tetragonal Si5C3 in P-4m2, no. 115, P = 6 GPa by vdW-DF-C09 -> volume per atom 12 Å3/atom
tetragonal Cu3FeTi4 in P4/mmm, no. 123 by DFT-PBEsol -> formation energy from the elements -0.1 eV/atom
monoclinic Co3WMn in Cc, no. 9 by DFT-PBEsol -> electronic DOS in a window of about ±0.2 eV centered on the Fermi energy 1.129 states/eV per atom, near-EF spin polarization 21.16 %, highest spin magnetic moment among all atomic sites 2.223 Bohr magnetons
monoclinic Sn4CuAg2Ni in C2/m, no. 12 by SevenNet-l3i5 (machine-learned potential) -> volume per atom 21 Å3/atom
TiSe2 in R-3m by r2SCAN+D3(BJ) -> volume per atom 22 Å3/atom; vs lab value: TiSe2 (P-3m1): volume = 21.60 Å³/atom (diffraction)
cubic Ga4Ni4Ru3FeMn4 in P-43m, no. 215 by AM05 -> calculated band gap 0.0 eV
AlMoIrRh in Pmmm by DFT-r2SCAN -> formation energy from the elements -0.3 eV/atom
BaCu2O2 in I41/amd by DFT (LDA) -> mh* (harmonic average over directions) 0.925 mₑ
hexagonal GaOs6Mn in P-6m2, no. 187 by DFT-PBEsol -> volume per atom 14 Å3/atom
tetragonal PtCoBa2N in P4/mmm, no. 123 by HISS -> calculated band gap 0.0 eV
tetragonal Ga2CdCoSr in P4/mmm, no. 123, lattice parameters set to SrCoZnGa2 values by DFT (LDA) -> net magnetic moment μ 0.0 Bohr magnetons per atom
monoclinic Sn2AgNi in P21/m, no. 11, ε_[010] = -3%, uniaxial by DFT-HSE06 -> calculated band gap 0.0 eV